GaCuLa<sub>4</sub> [P4/mmm, No. 123] by HSE03 (remark: doubtful: it relaxed to a cell whose proportions differ from the given one's by over 8%) => volume per atom 30.9 Å^3/atom
perovskite SnBaO<sub>3</sub> by PET-MAD-S 1.6 (machine-learned potential) => volume per atom 14.1 Å^3/atom [observed: volume 13.87 Å³/atom (diffraction)]